Simulation summary

compound & space group & system & functional & remark & result & observed \\
\hline
Co$_3$IrSb$_4$Te$_4$ & #146 & - & HSE06 & - & cell volume per atom 21 Å^3/atom & - \\
BeCN$_2$ & #119 & external pressure of 5 GPa & HSE06 & - & unit cell dimension a 2.919 Å; c-axis length 8.521 Å; ρ$_{calc}$ 2.243 g/cm3; mean NN distance 1.342 Å; smallest first-neighbour distance of beryllium 1.723 Å; longest Be–X distance (X = first-shell neighbor) 1.723 Å & - \\
LuGeNO$_2$ & #74 & - & BLYP & - & electron effective mass 1.01 m_0 & - \\
PbZnSSe & #186 & - & PBEsol & - & cell volume per atom 28 Å^3/atom & - \\
TaW$_5$ & #65 & - & MACE-MPA-0 (machine-learned potential) & - & isotropic shear modulus μ (Hill approximation) 139.6 GPa; aggregate Young's modulus Y (VRH) 370.3 GPa; isotropic Poisson ratio (VRH) 0.326; longitudinal sound velocity v$_l$ (polycrystalline) 5.389 km/s; v$_t$ (polycrystal) 2.737 km/s; θ$_D$ from the mean sound velocity 359.9 K & - \\
BaLaAuTe3 & P21/m & - & PBEsol & - & E$_f$ -1.3 eV per atom & - \\
Zr$_2$MoWGe$_4$Si$_4$ & #21 & - & PET-OMat-S (machine-learned potential) & - & isotropic shear modulus μ (Hill approximation) 102.7 GPa; aggregate Young's modulus Y (VRH) 249.0 GPa; isotropic Poisson ratio (VRH) 0.212; longitudinal sound velocity v$_l$ (polycrystalline) 6.104 km/s; v$_t$ (polycrystal) 3.688 km/s; θ$_D$ from the mean sound velocity 483.1 K & - \\
BN & #216 & uniaxial [001] strain of +1.2% & AM05 & without LO-TO splitting & ω$_{max}$(Γ) 1045 1/cm & unstrained BN (zinc blende (cubic), F-43m): highest zone-centre phonon 1056 cm⁻¹ (Raman scattering) \\
TaNi$_5$ & #216 & - & SevenNet-0 (machine-learned potential) & - & cell volume per atom 12 Å^3/atom & - \\
ZnIn$_4$P$_4$Se & #160 & - & PET-OMat-S (machine-learned potential) & - & C44 25.26 GPa; isotropic Poisson ratio (VRH) 0.281; longitudinal sound velocity v$_l$ (polycrystalline) 4.527 km/s; v$_t$ (polycrystal) 2.498 km/s; θ$_D$ from the mean sound velocity 279.8 K & - \\
LaY$_3$P$_4$ & #221 & - & PET-OMAD-S (machine-learned potential) & - & E$_f$ -1.6 eV per atom & - \\
BaPbO3 & R3m & - & SevenNet-0 (machine-learned potential) & - & frequency of the lowest Γ-point optical mode (negative values denote imaginary frequencies) 52.41 1/cm & - \\
Ge$_2$Pb$_5$C & #25 & - & r2SCAN & - & average DOS within approximately ±0.2 eV of the Fermi level 0.321 states/eV per atom & - \\
Ag$_2$Rh$_5$ & #139 & uniaxial [001] strain of +2% & r2SCAN-L & - & average DOS within approximately ±0.2 eV of the Fermi level 1.184 states/eV per atom & - \\
CsZnSb & #160 & - & TPSSh & - & computed electronic band gap 1.1 eV & - \\
ZrNbCO & P4/mmm & on the lattice of ZrNbCN & PBEsol & - & ρ(300 K) 26 μΩ·cm & - \\
In$_2$NSb & #156 & - & PBEsol & doubtful & average DOS within approximately ±0.4 eV of the Fermi level 0.382 states/eV per atom & - \\
Sr$_2$CaLaIr & #123 & - & HSE06 & - & E$_f$ -0.2 eV per atom & - \\
AgAl$_4$ & #12 & - & optPBE-vdW & - & cell volume per atom 17 Å^3/atom & - \\
RbKNa$_2$SeS & #44 & - & r2SCAN+D4 & doubtful: it includes the strain energy of another functional's geometry & E$_f$ -1.3 eV per atom & - \\
orthorhombic LaTaO$_4$ & - & (010)-plane biaxial strain: -3.6% & LDA & - & computed electronic band gap 3.6 eV & - \\
Be4CdSSe4 & Imm2 & - & PBEsol & doubtful & electron effective mass 0.37 m_0 & - \\
Co$_3$Ag$_2$Cu & #12 & - & PBEsol & - & cell volume per atom 13 Å^3/atom & - \\
Ba$_2$SrGa$_2$AsP$_3$ & #8 & - & r2SCAN & - & ρ$_{calc}$ 4.603 g/cm3; mean NN distance 2.664 Å; unit cell dimension a 16.03 Å; cell parameter along the b axis 4.132 Å; c-axis length 7.798 Å; ∠(a, c) of the conventional cell 110.7 ° & - \\
TaMo$_2$ & #129 & - & r2SCAN & - & phonon resistivity ρ$_{ph}$ perpendicular to c at T = 300 K 4.597 μΩ·cm; ρ$_c$ (phonon-limited, 300 K) 7.034 μΩ·cm; e-ph coupling constant 0.208; electron mean free path λ (300 K) 21.02 nm & - \\
AlBN2 & R3m & -0.8% uniaxial strain along [0001] & r2SCAN & - & unit cell dimension a 2.856 Å; c-axis length 13.86 Å; ρ$_{calc}$ 3.348 g/cm3; mean NN distance 1.639 Å; smallest first-neighbour distance of aluminum 1.798 Å; longest Al–X distance (X = first-shell neighbor) 1.860 Å & - \\
CdPbGeO$_4$ & #26 & (100)-plane biaxial strain: -0.8% & r2SCAN & - & average DOS within approximately ±0.4 eV of the Fermi level 0.096 states/eV per atom; strain energy E$_s$ 0.731 meV atom⁻¹; avg. in-plane stress (+ = tension) -1.020 GPa & - \\
MgBe$_2$ZnSe$_4$ & #111 & - & HSEsol & - & computed electronic band gap 3.5 eV & - \\
BeO & #216 & (001)-plane biaxial strain: +1.5% & PET-OMat-S (machine-learned potential) & - & orientation-averaged phonon thermal conductivity at 300 K 325.6 W/(m K); κ$_L$ (⊥ c, 300 K) 327.4 W/(m K); lattice thermal conductivity parallel to c (300 K) 322.0 W/(m K); isotopically pure lattice thermal conductivity κ$_{pure}$ at 300 K, averaged over x, y and z 333.5 W/(m K) & unstrained BeO (P63mc): thermal conductivity 2.5 W/(cm K) (approximate); unstrained BeO (bromellite, P63mc): thermal conductivity 370 W/(m K) (in the basal plane); unstrained BeO (wurtzite, P63mc): thermal conductivity 250 W/(m K) (ceramic) \\
Cu$_4$Sn$_2$S$_2$Te$_3$Se & #1 & - & r2SCAN & - & mean bond length at the Te site for 4-fold coordination 2.624 Å & - \\
FeZn$_2$ & #63 & - & SevenNet-0 (machine-learned potential) & doubtful: it relaxed to a cell whose proportions differ from the given one's by over 8% & isotropic shear modulus μ (Hill approximation) 28.59 GPa; aggregate Young's modulus Y (VRH) 78.57 GPa; isotropic Poisson ratio (VRH) 0.374; longitudinal sound velocity v$_l$ (polycrystalline) 4.329 km/s; v$_t$ (polycrystal) 1.941 km/s; θ$_D$ from the mean sound velocity 273.0 K & - \\
Mg$_2$SnPbS$_2$Se$_2$ & #8 & - & LDA & doubtful: it includes the strain energy of another functional's geometry & E$_f$ -0.9 eV per atom & - \\